Simulation summary

According to RPA@r2SCAN, the Hf-Ti-Zn compound HfTi2Zn3 (P4/mmm) has a formation enthalpy of -0.18 eV per atom.

At the MACE-MPA-0 (machine-learned potential) level, AlIn5As2Sb4 (P3m1) (-1% (0001) biaxial strain) shows a softest optical mode frequency at q = 0 (negative if unstable) of 22.13 cm-1.

According to HSE06 hybrid DFT, ordered Sn0.5Ge0.5S0.25Se0.75 (R3m) (uniaxially strained by +0.75% along [11-20]) has a calculated bandgap of 0.39 eV.

At the DFT-LDA level, the magnesium tin zinc oxide Mg4SnZnO6 (P-3m1) shows a calculated smallest valence-to-conduction band gap at the same k-point of 1.101 eV.

At the PBEsol+D3 level, w-InN (uniaxially strained by -1.5% along [1-100]) shows a total energy per atom referenced to zero strain of 1.345 meV per atom and a σ_uniaxial (tensile > 0) of -1.866 GPa.

At the PET-OMat-S (machine-learned potential) level, antiperovskite PdCo3N (remark: without LO-TO splitting) shows a maximum zone-center phonon frequency (no LO-TO splitting) of 545 cm-1.

According to GGA-PBEsol, ordered Ga1.5Al0.5NSb (P3m1) (remark: doubtful: it relaxed to a cell whose proportions differ from the given one's by over 8%) has a formation enthalpy of -0.32 eV per atom.

At the vdW-DF-cx level, MgMnNi4Au2N2 (I4/mmm) (-1% biaxial strain in the (100) plane) (remark: not the ground state) shows a total magnetic moment per atom of 0.35 Bohr magnetons per atom.

According to DFT-LDA, HgRh2NiC (P4/mmm) has a volume of 12.5 A^3/atom.

According to HISS+SOC, the lithium lead iodide Li2PbI4 (C2/m) has a calculated bandgap of 2.81 eV.

At the HSE06 hybrid DFT level, Ni2Sr4Ba2SO7 (P-1) (remark: doubtful) shows a directionally averaged hole effective mass (harmonic mean) of 4.257 mₑ.

At the DD-RSH-CAM level, CaAl2Si2-type Mg2BaAs2 (P-3m1) shows a calculated smallest valence-to-conduction band gap at the same k-point of 2.139 eV.

Measurements on NiAl (Pm-3m) find a shear modulus of 71.5 GPa (polycrystal, 295 K). Measurements on NiAl (Pm-3m) find a Young's modulus of 183.1 GPa (ultrasonic pulse-echo) and a Poisson's ratio of 0.313 (298 K). At the r2SCAN meta-GGA level, the Ni-Al compound NiAl (Pmmn) shows a density of electronic states g(E) within roughly 0.4 eV on either side of the Fermi level of 0.433 states/eV per atom, a Hill shear modulus of 74.32 GPa, a Hill Young's modulus E_H of 194.7 GPa, an energy per atom referenced to the CsCl-type structure of 74.35 meV per atom, a polycrystalline Poisson's ratio ν (Hill average) of 0.310 and an aggregate compressional wave velocity V_P of 6.705 km/s.

According to PET-OMat-S (machine-learned potential), MnFe2Ga3 (Cmmm) (remark: without LO-TO splitting) has a maximum zone-center phonon frequency (no LO-TO splitting) of 297 cm-1.

According to r2SCAN meta-GGA, Ga2ZnGeN4 (I-42m) has a density ρ of 6.075 g/cm^3, an average nearest-neighbor distance of 1.909 Å, an a-axis length of 4.531 Å, a c of 8.880 Å and a mean Ga-site bond distance (CN = 4) of 1.951 Å.

According to GGA-PBEsol, Cs2K2H3Br (Pmmm) has a Debye temperature from elastic wave velocities of 131.1 K.

According to r2SCAN meta-GGA, GaScZnSe2STe (P1) has a formation enthalpy of -1.01 eV per atom.

According to r2SCAN meta-GGA, SnNa2Cl4F2 (C2/m) has a largest normal-mode wavenumber at the simulation cell's Brillouin-zone center of 478.2 cm-1.

According to MS1, MgBePb2P4 (I-4) (remark: doubtful) has an electron band mass of 0.23 mₑ.

According to GGA-PBEsol, the niobium tungsten vanadium oxide NbWVO9 (P3m1) (remark: doubtful) has a volume of 13.8 A^3/atom.

According to r2SCAN meta-GGA, SrCo2Ge2 (I4/mmm) (on the lattice of SrRu2Ge2) has a total magnetic moment per atom of 0.32 Bohr magnetons per atom.

According to HSE06 hybrid DFT, the barium magnesium selenide BaMgSe2 (Pmmn) has a density ρ of 4.604 g/cm^3, an average nearest-neighbor distance of 2.763 Å, an a-axis length of 4.382 Å, a lattice constant b of 5.295 Å, a c of 9.937 Å and a mean nearest-neighbour (NN) separation for selenium of 2.625 Å.

At the PET-OMat-S (machine-learned potential) level, the calcium molybdenum selenide CaMoSe4 (I41/a) shows a volume of 27.9 A^3/atom.

At the MACE-MPA-0 (machine-learned potential) level, Ag2AlBS4 (I-4) (+0.75% biaxial strain in the (001) plane) shows a total energy per atom referenced to zero strain of 0.535 meV per atom and an avg. in-plane stress (+ = tension) of 0.595 GPa.

According to r2SCAN+rVV10, CdGeBr6 (R-3) has a formation enthalpy of -0.85 eV per atom.

According to RPA@r2SCAN, Nb2VCN2 (Amm2) has a formation enthalpy of -0.84 eV per atom.

At the CHGNet 0.3.0+D3(BJ) (machine-learned potential) level, chalcopyrite GaCuSe2 (I-42d) (uniaxially strained by -1.6% along [100]) shows a total energy per atom referenced to zero strain of 0.208 meV per atom and a σ_uniaxial (tensile > 0) of -0.149 GPa.

According to r2SCAN meta-GGA, the scandium hafnium titanium phosphide Sc3HfTi2P6 (C2/m) has a volume of 17.4 A^3/atom.

According to HLE17, the Au-Ag-Zn compound Au3AgZn2 (P4/mmm) (with the lattice vectors of Au3AgCu2) has a density of electronic states g(E) within roughly 0.2 eV on either side of the Fermi level of 0.257 states/eV per atom.

According to LAK, B2NP (P-4m2) (at 6 GPa) has a calculated bandgap of 1.79 eV.

According to HSE06+D3, ordered As2Se1.5Te1.5 (Cm) has a density ρ of 5.969 g/cm^3, an average nearest-neighbor distance of 2.622 Å, an a-axis length of 19.69 Å, a lattice constant b of 3.874 Å, a c of 6.759 Å and an interaxial angle β in the conventional cell of 97.18 degrees.

At the HSE06 hybrid DFT level, Sc2MgGeN4 (I-42m) (with the lattice vectors of MgSc2SiN4) shows a calculated bandgap of 4.13 eV.